{"compound": "Ge3Ni2Pt2Si", "space_group": "Pm", "method": "DFT-LDA", "remark": "doubtful: it includes the strain energy of another functional's geometry", "formation energy [eV per atom]": -0.50}
{"compound": "N3NbTiW", "space_group": "Imm2", "method": "DFT (PBE)", "density [g/cm³]": 9.927, "mean distance to the nearest neighbour [Å]": 2.127, "lattice constant a [Å]": 3.023, "lattice constant b [Å]": 4.330, "lattice constant c [Å]": 9.369, "mean distance from the W site to its 6 nearest neighbours [Å]": 2.188}
{"compound": "Li2CaGeO4", "space_group": "I-42m", "system": "-1.5% biaxial strain in the (001) plane, other dimensions held", "method": "SevenNet-l3i5 (machine-learned potential)", "energy relative to the unstrained cell [meV/atom]": 4.066, "mean in-plane stress, positive in tension [GPa]": -3.960}
{"compound": "TiTaNb2Ru4", "space_group": "Amm2", "system": "at 6 GPa", "method": "DFT (PBEsol)", "volume [Å³ per atom]": 14.8}
{"compound": "Ba3ZrNb2O9", "space_group": "P-3m1", "method": "MACE-MPA-0 (machine-learned potential)", "remark": "without LO-TO splitting", "highest zone-center phonon [cm⁻¹]": 563}
{"compound": "indium metal", "space_group": "R-3m", "method": "PBE+D3(BJ)", "volume [Å³ per atom]": 26.5, "expt.": "In (I4/mmm): volume 26.14 Å³/atom (diffraction)"}
{"compound": "FeNi", "space_group": "Cm", "system": "+1% biaxial strain in the (001) plane", "method": "DFT (PBE)", "magnetic moment [μB per atom]": 1.64, "expt.": "unstrained Fe0.5Ni0.5 (alloy, Fm-3m): saturation moment per atom 1.65 μB (magnetisation)"}
{"compound": "AsBeLi", "space_group": "P63/mmc", "method": "revPBE", "volume [Å³ per atom]": 16.2, "expt.": "AsBeLi (P4/nmm): volume 14.57 Å³/atom (diffraction)"}
{"compound": "Fe2RuNi", "space_group": "P2/m", "method": "SevenNet-l3i5 (machine-learned potential)", "remark": "without LO-TO splitting", "highest zone-center phonon [cm⁻¹]": 277}
{"compound": "Ge4SeSnTe4", "space_group": "Cm", "system": "-3% biaxial strain in the (100) plane", "method": "rVV10", "electron effective mass [electron masses]": 0.18}
{"compound": "Cu2NiSe3", "space_group": "P-6m2", "system": "at 3 GPa", "method": "DFT (PBE)", "change in volume [%]": -3.861}
{"compound": "LiPtSc2", "space_group": "Fm-3m", "method": "r2SCAN meta-GGA", "density of states within about 0.2 eV of the Fermi level [states/eV per atom]": 0.719, "mean Fermi velocity [10⁵ m/s]": 2.303}